the Mg-Rh-Cu compound Mg5RhCu [P4/mmm] was studied in hybrid DFT (HSE06), where its theoretical VBM–CBM gap equals 0.00 eV.
Within hybrid DFT (HSE06), the Zr-Cr compound Zr8Cr [I4/mmm] is found to have a theoretical VBM–CBM gap of 0.00 eV.
the Ta-W-Nb-Co compound Ta2W6NbCo [Amm2] was studied in hybrid DFT (HSE06), where its theoretical VBM–CBM gap equals 0.00 eV.
Within hybrid DFT (HSE06), Na2TiFCl4 [P4/mmm] is found to have a theoretical VBM–CBM gap of 2.55 eV.
When unstrained SiC (6H, P63mc) is measured, the band gap is 2.9 eV. 6H-SiC [P63mc] (+5.4% shear strain between [11-20] and [1-100]) was studied in DD-RSH-CAM, where its theoretical VBM–CBM gap equals 2.61 eV.
Within DFT (r2SCAN), ordered Sn0.2Si0.8 [Imm2] (in the GeSi4 lattice) is found to have a theoretical VBM–CBM gap of 0.29 eV.
ordered Sr0.5Ba0.5O2 [C2/m] was studied in hybrid DFT (HSE06), where its theoretical VBM–CBM gap equals 4.08 eV.
Within OFR2, the Ru-Co-Ag-Al compound RuCoAg2Al6 [P3m1] (-2.4% biaxial strain parallel to (10-10)) is found to have a theoretical VBM–CBM gap of 0.00 eV.
Within HSE03, the Nb-W-Mo compound NbW5Mo [Fmm2] (+2.25% biaxial strain parallel to (001), zero out-of-plane strain) is found to have a theoretical VBM–CBM gap of 0.00 eV.
the Ca-Cu compound CaCu [Pm-3m] was studied in LDA (VWN), where its theoretical VBM–CBM gap equals 0.00 eV.
Within DFT-LDA, the W-Pb compound W3Pb [Pm-3n] (+0.5% biaxial strain parallel to (111)) is found to have a theoretical VBM–CBM gap of 0.00 eV.
In experiments on BiInS3 (Pnma), the band gap is 1.3 eV (film, 500 nm, optical absorption). Within optB88-vdW, bismuth indium sulfide (BiInS3) [Cmc21] is found to have a theoretical VBM–CBM gap of 1.58 eV.
Experiment gives unstrained CuGeO3 (Pmma) an optical gap of 3.5 eV (roughly, at an unstated temperature, from the absorption edge). Within r²SCAN+D3(BJ), orthorhombic copper metagermanate (shear strain of +1.5% between the [001] and [100] directions) is found to have a theoretical VBM–CBM gap of 0.94 eV.
Within hybrid DFT (HSE06), Y3PdNiCuSi3 [P-6] (+1.2% biaxial strain parallel to (0001)) is found to have a theoretical VBM–CBM gap of 0.00 eV.
Li2MgCdSb2 [P-4m2] (on the lattice of Li2MgCdBi2) was studied in hybrid DFT (HSE06), where its theoretical VBM–CBM gap equals 1.30 eV.
Within HSEsol, Ni2AuCuIn8 [P422] (+1.5% shear strain between [001] and [110]) is found to have a theoretical VBM–CBM gap of 0.00 eV.